Calculated properties

* monoclinic Si₂VW (space group P2₁/m): r2SCAN meta-GGA maximum local moment m_max 0.96 μB, μ0M 0.00 T, modulus of the electron spin polarization P(EF) 0.00 %, FM stabilisation energy against the most favourable competing order -7 meV per magnetic atom
* hexagonal Ba₃Fe₄O₁₃RbSrTa (space group P6₃mc): r2SCAN meta-GGA maximum local moment m_max 3.77 μB, μ0M 0.00 T, FM stabilisation energy against the most favourable competing order -392.6 meV per magnetic atom
* monoclinic CrFeN₄ScY (space group C2/m): r2SCAN meta-GGA maximum local moment m_max 3.28 μB, μ0M 0.00 T, FM stabilisation energy against the most favourable competing order -197 meV per magnetic atom
* monoclinic As₂Se₃V₃ (space group P2₁/m): r2SCAN+rVV10 (remark: the magnetic order is undecided) maximum local moment m_max 2.02 μB, μ0M 0.22 T, modulus of the electron spin polarization P(EF) 45 %
* triclinic AgCo₂InTe₆ (space group P1): r2SCAN+rVV10 (remark: the magnetic order is undecided) maximum local moment m_max 1.40 μB, μ0M 0.09 T, modulus of the electron spin polarization P(EF) 99 %, FM stabilisation energy against the most favourable competing order 0.0 meV per magnetic atom
* monoclinic CaFe₈In₄O₂₄V₂ (space group C2/m): r2SCAN+U maximum local moment m_max 3.85 μB, μ0M 0.00 T, FM stabilisation energy against the most favourable competing order -193 meV per magnetic atom
* monoclinic BiCu₃F₁₁Rb₂ (space group Cm): r2SCAN+U maximum local moment m_max 0.80 μB, μ0M 0.00 T, FM stabilisation energy against the most favourable competing order -20.5 meV per magnetic atom
* tetragonal FeO₄Sb (space group P4̄2₁m): r2SCAN+U maximum local moment m_max 4.01 μB, μ0M 0.00 T, FM stabilisation energy against the most favourable competing order -87 meV per magnetic atom
* tetragonal BeO₉V₄ (space group P4/n): r2SCAN+U maximum local moment m_max 0.69 μB, μ0M 0.00 T, FM stabilisation energy against the most favourable competing order -34.1 meV per magnetic atom
* tetragonal CoPd₂Sc (space group P4/mmm): GGA-PBEsol maximum local moment m_max 1.53 μB, μ0M 0.31 T, modulus of the electron spin polarization P(EF) 81 %, FM stabilisation energy against the most favourable competing order 62 meV per magnetic atom
* hexagonal Fe₃S₂Se (space group P6̄2m): r2SCAN meta-GGA maximum local moment m_max 3.13 μB, μ0M 0.00 T, FM stabilisation energy against the most favourable competing order -257 meV per magnetic atom
* monoclinic InMg₂O₄ (space group P2₁/m): r2SCAN meta-GGA maximum local moment m_max 0.58 μB, μ0M 0.00 T, FM stabilisation energy against the most favourable competing order -13 meV per magnetic atom
* tetragonal AsFe₂O₃Sr₂ (space group P4/nmm): r2SCAN meta-GGA maximum local moment m_max 3.62 μB, μ0M 0.00 T, FM stabilisation energy against the most favourable competing order -259.3 meV per magnetic atom
* cubic CCoCr₃NiSi (space group F4̄3m): r2SCAN meta-GGA (remark: the magnetic order is undecided) maximum local moment m_max 2.00 μB, μ0M 0.09 T, modulus of the electron spin polarization P(EF) 33 %, FM stabilisation energy against the most favourable competing order -61 meV per magnetic atom
* HfMo3O6 (space group R-3): r2SCAN meta-GGA maximum local moment m_max 0.69 μB, FM stabilisation energy against the most favourable competing order -48 meV per magnetic atom
* monoclinic F₆FeMo (space group P2/c): HSE06 hybrid DFT maximum local moment m_max 4.10 μB, μ0M 0.15 T, FM stabilisation energy against the most favourable competing order -76 meV per magnetic atom
* orthorhombic O₅Pt₂Se (space group Cmc2₁): r2SCAN+rVV10 (remark: the magnetic order is undecided) maximum local moment m_max 0.30 μB, μ0M 0.06 T, modulus of the electron spin polarization P(EF) 81 %, FM stabilisation energy against the most favourable competing order 0.0 meV per magnetic atom
* orthorhombic SbSe₃Ti (space group Pnma): r2SCAN+rVV10 (remark: the magnetic order is undecided) maximum local moment m_max 0.78 μB, μ0M 0.10 T, modulus of the electron spin polarization P(EF) 100 %, FM stabilisation energy against the most favourable competing order 1.1 meV per magnetic atom
* Ta2Se5 (space group P21/m): r2SCAN+rVV10 maximum local moment m_max 0.40 μB, μ0M 0.00 T, modulus of the electron spin polarization P(EF) 5 %, FM stabilisation energy against the most favourable competing order -25 meV per magnetic atom
* tetragonal CoCrCuH₄Ni (space group I4̄m2): r2SCAN meta-GGA maximum local moment m_max 2.42 μB, μ0M 0.96 T, modulus of the electron spin polarization P(EF) 28 %, FM stabilisation energy against the most favourable competing order 88 meV per magnetic atom
* tetragonal FeKO₂ (space group I4̄2d): r2SCAN meta-GGA maximum local moment m_max 3.50 μB, μ0M 0.00 T, FM stabilisation energy against the most favourable competing order -441 meV per magnetic atom; vs measured: FeKO2 (Pbca): ordered moment = 3.91 μB (for Fe, neutron powder diffraction)
* orthorhombic PRu (space group Pnma): r2SCAN+rVV10 maximum local moment m_max 0.25 μB, μ0M 0.00 T, modulus of the electron spin polarization P(EF) 0.00 %, FM stabilisation energy against the most favourable competing order -8 meV per magnetic atom
* cubic CoNi₅ (space group F4̄3m): r2SCAN meta-GGA maximum local moment m_max 2.19 μB, μ0M 0.93 T, modulus of the electron spin polarization P(EF) 76 %, FM stabilisation energy against the most favourable competing order 39 meV per magnetic atom
* triclinic Fe₂Ge₄HKO₁₂ (space group P1̄): r2SCAN+U maximum local moment m_max 3.97 μB, μ0M 0.00 T, FM stabilisation energy against the most favourable competing order -14.7 meV per magnetic atom